Within PET-OMat-S (machine-learned potential), Ti2W3Si2C7 in R3m (uniaxial strain ε = -1% along [0001]) is found to have a total energy per atom referenced to zero strain of 1.067 meV/atom and a longitudinal stress in uniaxial tension (+) or compression (−) of -2.610 GPa.

Mg5HgSe4Te2 in P3m1 was studied in PET-OMat-S (machine-learned potential), where its Voigt–Reuss–Hill shear modulus equals 13.13 GPa, its polycrystalline Young's modulus (Hill) equals 35.48 GPa, its elastic constant C11 equals 58.59 GPa, its elastic constant C12 equals 32.80 GPa, its elastic constant C13 equals 27.96 GPa and its elastic constant C33 equals 61.95 GPa.

Within EAM (force field), TaCo2 in Fd-3m (-0.75% biaxial strain in the (001) plane) is found to have a mean atomic volume of 13 A^3/atom. In experiments on unstrained TaCo2 (Fd-3m), the volume is 12.59 Å³/atom (diffraction).

CdZnCsBO3Cl2 in R3 was studied in DFT (r2SCAN), where its mean atomic volume equals 25 A^3/atom.

Within PET-OMat-S (machine-learned potential), Al2Cu12MgLi in Imm2 ((010) biaxial strain, ε = +0.8%) is found to have a total energy per atom referenced to zero strain of 1.051 meV/atom and an average in-plane normal stress (+ tensile, − compressive) of 1.684 GPa.

Within BEEF-vdW, Ni4AuIn in C2/m (at 7.5 GPa) is found to have a mean atomic volume of 13 A^3/atom.

Within MACE-MPA-0 (machine-learned potential), Mn2Zr in Fd-3m is found to have a ΔH_f of -0.2 eV per atom. Measurements on Mn2Zr (P63/mmc) find a formation enthalpy of -66.6 kJ/mol (high-temperature drop calorimetry).

Si2C3 in C2/m was studied in TASK, where its conduction-band effective mass equals 0.54 mₑ.

Within DFT-PBEsol, MoB4 in Immm (remark: without LO-TO splitting) is found to have a maximum zone-center phonon frequency (no LO-TO splitting) of 880 cm⁻¹.

Within hybrid DFT (HSE06), SnPb5Se6 in P-3m1 (+3% (11-20) biaxial strain, out-of-plane dimension fixed) is found to have a calculated smallest direct gap of 0.757 eV and an average in-plane normal stress (+ tensile, − compressive) of 3.155 GPa.

BaAg2ZnSi in Imm2 was studied in DFT (r2SCAN), where its DOS within ~0.2 eV of E_F equals 0.303 states/eV per atom.

Within DFT (r2SCAN), Au2B2S2TeSe in C2 is found to have a hole effective mass (harmonic mean over directions) of 0.554 mₑ.

Within DFT (r2SCAN), CuNiCo2 in P21/m (uniaxial strain ε = +1.5% along [100]) is found to have a DOS within ~0.2 eV of E_F of 0.900 states/eV per atom, a spin polarization near the Fermi level of -67.02 %, a maximum site-projected spin moment of 1.975 μ_B, a total energy per atom referenced to zero strain of 1.837 meV/atom and a longitudinal stress in uniaxial tension (+) or compression (−) of 3.352 GPa.

Within DFT (LDA), Ga8Ni3CoBa4 in Cm is found to have a DOS within ~0.4 eV of E_F of 0.645 states/eV per atom.

Ga6N3PAs2 in P3m1 was studied in SG4, where its DOS within ~0.4 eV of E_F equals 0.090 states/eV per atom.

Within HSE06+D3(BJ), Sc2S2Se in R3m is found to have a calculated smallest direct gap of 2.854 eV and a hole effective mass (harmonic mean over directions) of 0.754 mₑ.